DFT results

* IrCuNiAl₃ [P4mm]: DFT (PBEsol) density 8.634 g/cm³, mean distance to the nearest neighbour 2.528 Å, lattice constant a 2.944 Å, lattice constant c 8.774 Å, mean distance from the Cu site to its 14 nearest neighbours 2.721 Å
* CuSi₃ [P6̄m2]: DFT (PBE) density 4.462 g/cm³, mean distance to the nearest neighbour 2.631 Å, lattice constant a 2.664 Å, lattice constant c 8.948 Å, mean distance from the Cu site to its 12 nearest neighbours 2.642 Å
* PbSe [Cmcm]: rev-vdW-DF2 density 8.279 g/cm³, mean distance to the nearest neighbour 2.847 Å, lattice constant a 4.279 Å, lattice constant b 11.99 Å, lattice constant c 4.474 Å, mean distance from the Se site to its 5 nearest neighbours 3.046 Å [measured: PbSe (NaCl type, Fm-3m): density = 8.274 g/cm³ (300 K)]
* TiMo [Pm-3m]: DFT (PBE) density 7.536 g/cm³, mean distance to the nearest neighbour 2.741 Å, lattice constant a 3.165 Å, mean distance from the Ti site to its 8 nearest neighbours 2.741 Å
* Ni₄GeSi [P6̄m2]: DFT (PBEsol) density 8.432 g/cm³, mean distance to the nearest neighbour 2.322 Å, lattice constant a 3.921 Å, lattice constant c 4.963 Å, mean distance from the Ni site to its first shell of neighbours 2.514 Å
* CaNiPCl [I4̄m2]: DFT (PBE) density 3.346 g/cm³, mean distance to the nearest neighbour 2.504 Å, lattice constant a 5.409 Å, lattice constant c 11.21 Å, mean distance from the Ca site to its 5 nearest neighbours 2.714 Å
* CdHgTe₂ [P3m1], P3m1 ordering, 25% unlike pairs: DFT (PBE) density 6.439 g/cm³, mean distance to the nearest neighbour 2.875 Å, lattice constant a 4.691 Å, lattice constant c 30.76 Å
* Co3O4 [Fd-3m]: DFT (PBEsol) density 6.313 g/cm³, mean distance to the nearest neighbour 1.897 Å, lattice constant a 7.972 Å, mean distance from the Co site to its 4 nearest neighbours 1.899 Å [measured: density = 6.07 g/cm³ (288 to 298 K), a = 8.083 Å (normal spinel, powder XRD)]
* Sn₂CGe [Pmm2]: DFT (PBE) density 5.902 g/cm³, mean distance to the nearest neighbour 2.259 Å, lattice constant a 3.246 Å, lattice constant b 4.313 Å, mean distance from the Sn site to its first shell of neighbours 2.752 Å
* BaPbSn₂O₆ [P4/mmm], P4/mmm ordering, 33% unlike pairs: DFT (PBE) density 7.834 g/cm³, mean distance to the nearest neighbour 2.244 Å
* PbCaZrNbO6 [F-43m]: DFT (PBE) density 6.316 g/cm³, mean distance to the nearest neighbour 2.200 Å, lattice constant a 8.216 Å, mean distance from the Nb site to its 6 nearest neighbours 2.013 Å
* Cd3Se4 [C2/m]: DFT (PBEsol) density 6.296 g/cm³, mean distance to the nearest neighbour 2.594 Å, lattice constant a 14.38 Å, lattice constant b 3.976 Å, lattice constant c 6.738 Å, β of the conventional cell 116.6 °
* Cd₃Ge [Fm3̄m]: DFT (PBEsol) density 8.204 g/cm³, mean distance to the nearest neighbour 2.998 Å, lattice constant a 6.923 Å, mean distance from the Cd site to its 8 nearest neighbours 2.998 Å
* CuSe [F4̄3m]: DFT (PBEsol) density 5.989 g/cm³, mean distance to the nearest neighbour 2.341 Å, lattice constant a 5.407 Å, mean distance from the Cu site to its 4 nearest neighbours 2.341 Å [measured: CuSe (klockmannite, P63/mmc): density = 6.122 g/cm³ (298 K, X-ray density)]
* Nb₄CN₃ [C2/m], C2/m-type ordering: DFT (PBE) density 8.165 g/cm³, mean distance to the nearest neighbour 2.209 Å
* SnCO₄ [I4̄]: DFT (PBE) density 4.101 g/cm³, mean distance to the nearest neighbour 1.504 Å, lattice constant a 4.842 Å, lattice constant c 6.725 Å, mean distance from the C site to its 4 nearest neighbours 1.404 Å
* Ta₃PdSi₄ [Pm]: DFT (PBEsol) density 10.57 g/cm³, mean distance to the nearest neighbour 2.460 Å, lattice constant a 5.030 Å, lattice constant b 3.756 Å, lattice constant c 6.366 Å, β of the conventional cell 95.98 °
* AlNbC2 [P63mc]: DFT (PBEsol) density 4.647 g/cm³, mean distance to the nearest neighbour 2.023 Å, lattice constant a 3.442 Å, lattice constant c 10.03 Å, mean distance from the Nb site to its 4 nearest neighbours 2.038 Å
* NiBr₂ [P3̄m1], external pressure of 3 GPa: rVV10 density 5.506 g/cm³, mean distance to the nearest neighbour 2.540 Å, mean distance from the Ni site to its 4 nearest neighbours 2.540 Å [measured: NiBr2 (R-3m) at ambient pressure: density = 5.1 g/cm³]
* TaCo₄Al [P3̄m1], magnetic moments reversed on every other (112̄0) plane: DFT (PBE) density 10.06 g/cm³, mean distance to the nearest neighbour 2.438 Å
* Ca₂AlSb [Amm2]: DFT (PBEsol) density 3.422 g/cm³, mean distance to the nearest neighbour 2.983 Å, lattice constant a 4.218 Å, lattice constant b 4.614 Å, lattice constant c 11.41 Å, mean distance from the Al site to its 9 nearest neighbours 3.153 Å
* K2TiTeO6 [Amm2]: DFT (PBEsol) density 4.706 g/cm³, mean distance to the nearest neighbour 2.036 Å, lattice constant a 7.907 Å, lattice constant b 5.580 Å, lattice constant c 5.593 Å, mean distance from the Te site to its 4 nearest neighbours 1.927 Å
* HfZr₃S₈ [Cmmm]: DFT (PBEsol) density 5.038 g/cm³, mean distance to the nearest neighbour 2.619 Å, lattice constant a 8.096 Å, lattice constant b 12.45 Å, lattice constant c 4.634 Å, mean distance from the S site to its 4 nearest neighbours 2.677 Å
* AgCu₂In [Pm]: DFT (r2SCAN) density 9.382 g/cm³, mean distance to the nearest neighbour 2.643 Å, lattice constant a 4.881 Å, lattice constant b 4.441 Å, lattice constant c 5.717 Å, β of the conventional cell 92.40 °